Computed values

rev-vdW-DF2 gives hexagonal MoSeTe in P-6m2, no. 187 a length of lattice vector a of 3.415 angstrom, a unit-cell edge length c of 13.54 angstrom, a ρ of 7.345 g/cc, a mean nearest-neighbour (NN) spacing of 2.638 angstrom, a shortest bond length from Te to its first coordination sphere of 2.712 angstrom and a longest Te bond length in the first coordination shell of 2.712 angstrom.
DFT-PBE gives monoclinic TiPt3SSe7 in Pm, no. 6 a DOS within ~0.4 eV of EF of 0.218 states/eV per atom.
PET-MAD-S 1.6 (machine-learned potential) predicts that trigonal B3Al3PSb5 in P3m1, no. 156 has a K0 of 72 GPa.
PET-OMat-S (machine-learned potential) predicts that orthorhombic Si7C6Ge in Imm2, no. 44 (uniaxially strained by +0.8% along [001]) has a ΔE vs. the undeformed cell of 0.556 meV per atom and a uniaxial stress σ (positive in tension) of 2.021 GPa.
r²SCAN+rVV10 gives B2NP in P-6m2 a heat of formation of 0.09 eV per atom.
PBE+D3(BJ) gives skippenite (Bi2Se2Te) (+1.6% uniaxial deformation along [11-20], cell otherwise fixed) a calculated smallest direct gap of 0.489 eV. Measurements on unstrained Bi2Se2Te (alloy, R-3m) find a band gap of 0.25 eV (ARPES at 10-80 K).
MACE-MPA-0 (machine-learned potential) gives hexagonal gallium chromium phosphide GaCrP in P-62m, no. 189 a volume per atom of 13.5 A^3/atom.
PET-MAD-S 1.6 (machine-learned potential) predicts that rhombohedral lead magnesium selenide Pb3MgSe4 in R-3m, no. 166 has a stiffness matrix element C44 of 35.47 GPa, a polycrystalline Poisson's ratio ν (Hill average) of 0.296, a polycrystalline longitudinal elastic wave velocity vl of 3.379 km s⁻¹, a shear sound speed (polycrystalline) of 1.818 km s⁻¹ and a Debye characteristic temperature from elastic data of 200.9 K.
DFT-PBEsol gives orthorhombic strontium hafnium zirconium oxide Sr2HfZrO6 in Pmma, no. 51 a ρ of 6.605 g/cc, a mean nearest-neighbour (NN) spacing of 2.157 angstrom, a length of lattice vector a of 8.115 angstrom, a b-axis lattice constant of 5.779 angstrom and a unit-cell edge length c of 5.800 angstrom.
DFT-PBEsol gives Zn2STe in R3m (-0.8% biaxial strain in the (0001) plane) (remark: without LO-TO splitting) a highest Γ-point phonon frequency of 299 1/cm.
SCAN gives hexagonal molybdenum platinum selenide MoPtSe4 in P-6m2, no. 187 (P = 1.5 GPa) a calculated electronic band gap of 0.00 eV.
PBE+U predicts that Co2TiO5 in Cmcm has a volume per atom of 10.3 A^3/atom.
revPBE+D3(BJ) predicts that wurtzite GaSb in P63mc (+1% biaxial strain in the (0001) plane) (remark: doubtful: so small a gap may close between the k-points) has a calculated electronic band gap of 0.08 eV. In experiments on GaSb (P63mc), the band gap is 0.84 eV (nanostructure, monochromated valence EELS onset).
PBE+D3(BJ) predicts that rhombohedral NiSO in R3m, no. 160 (remark: doubtful) has a unit-cell edge length c of 14.41 angstrom.
DFT-PBE gives LiPSe2 in Cc a shear sound speed (polycrystalline) of 1.914 km s⁻¹ and a Debye characteristic temperature from elastic data of 224.9 K.
GFN1-xTB (tight binding) predicts that iridium (+1.5% biaxial strain in (111), no Poisson relaxation) has a ΔE vs. the undeformed cell of 11.19 meV per atom and a mean biaxial stress (tension positive) of 6.700 GPa.
DFT-r2SCAN gives rhombohedral indium aluminum phosphide InAlP2 in R3m, no. 160 (under biaxial strain of -2% in the (0001) plane) a mh* (harmonic average over directions) of 0.341 mₑ.
DFT-PBEsol predicts that Al4HfZrC5 in R3m (-1.2% biaxial strain in the (0001) plane) has a length of lattice vector a of 3.281 angstrom, a unit-cell edge length c of 40.97 angstrom, a ρ of 5.707 g/cc, a mean nearest-neighbour (NN) spacing of 2.066 angstrom, a shortest bond length from Zr to its first coordination sphere of 2.333 angstrom and a longest Zr bond length in the first coordination shell of 2.352 angstrom.
PBE+D3(BJ) gives trigonal hafnium zirconium vanadium selenide Hf2ZrVSe8 in P-3m1, no. 164 (under biaxial strain of -2% in the (0001) plane) a length of lattice vector a of 3.576 angstrom, a unit-cell edge length c of 24.07 angstrom, a ρ of 7.042 g/cc, a mean nearest-neighbour (NN) spacing of 2.618 angstrom, a shortest bond length from Se to its first coordination sphere of 2.527 angstrom and a longest Se bond length in the first coordination shell of 2.657 angstrom.
DFT-PBE predicts that orthorhombic iron zirconium titanium germanide Fe4Zr2Ti2Ge7 in Fmm2, no. 42 has a largest on-site spin moment of 1.410 μB.
DFT-PBEsol predicts that trigonal Ru-Co compound RuCo in P3m1, no. 156 (under biaxial strain of -1% in the (0001) plane) has a volume per atom of 11.8 A^3/atom.
rev-vdW-DF2 predicts that tetragonal Hf2Si2SeS in P4mm, no. 99 (uniaxially strained by +1% along [001]) has a ΔE vs. the undeformed cell of 0.495 meV per atom and a uniaxial stress σ (positive in tension) of 0.955 GPa.
revPBE+D3 gives GaAlSb2 in Cm an effective mass of electrons of 0.05 mₑ.
MACE-MPA-0 (machine-learned potential) predicts that trigonal TaSiCSn in P3m1, no. 156 has a volume per atom of 16.8 A^3/atom.
PBE0@PBE predicts that tetragonal CaAg2GeO4 in I-42m, no. 121 (uniaxially strained by +1.6% along [100]) has a calculated smallest direct gap of 2.671 eV.
DFT-r2SCAN gives hexagonal barium titanate (uniaxially strained by +2% along [1-100]) a ΔE vs. the undeformed cell of 3.762 meV per atom and a uniaxial stress σ (positive in tension) of 4.502 GPa.
DFT-r2SCAN predicts that cubic tin ditelluride in Pa-3, no. 205 has a calculated electronic band gap of 0.00 eV.
rev-vdW-DF2 gives trigonal ScAlBN3 in P3m1, no. 156 an effective mass of electrons of 0.77 mₑ.
PET-OMat-S (machine-learned potential) predicts that C15 SrIr2 (uniaxially strained by -1.2% along [111]) has a volume per atom of 19.3 A^3/atom.
RPBE predicts that orthorhombic K2SbNbO6 in Pmm2, no. 25 has a calculated electronic band gap of 0.71 eV.
PET-OMat-S (machine-learned potential) predicts that NiCoB2 in P21/m has a heat of formation of -0.31 eV per atom.
HSE06@PBE predicts that orthorhombic lead metastannate in Amm2, no. 38 has a calculated smallest direct gap of 3.995 eV. Experiment gives PbSnO3 (Fd-3m) a band gap of 2.8 eV (powder, UV-vis diffuse reflectance).